When GaCo₂Y₃ in No. 123 is calculated with r²SCAN, the bulk modulus K is 72 GPa.
We ran MACE-MPA-0+D3(BJ) (machine-learned potential) on Zn₆SeTe₅ in No. 146 and found that its bulk modulus K is 52 GPa.
We ran PET-MAD-S 1.6+D3(BJ) (machine-learned potential) on Zn₂As₃Br in No. 15 and found that its bulk modulus K is 49 GPa.
We ran PET-OMat-S (machine-learned potential) on Pb7S2Se2Te3 in R-3m and found that its bulk modulus K is 44 GPa.
We ran PBEsol on ZrCaSiGeO₇ in No. 1 and found that its bulk modulus K is 136 GPa.
We ran PBEsol on Ni4NbWAl6 in C2/m and found that its bulk modulus K is 168 GPa.
We ran HSE06 on CdPt2In in Pmm2 and found that its bulk modulus K is 153 GPa.
When MgSO₄ in No. 216 is calculated with PBEsol, the bulk modulus K is 67 GPa. Experiment gives MgSO4 (Cmcm) a bulk modulus of 64.11 GPa (neutron powder diffraction to 6.4 GPa at room temperature).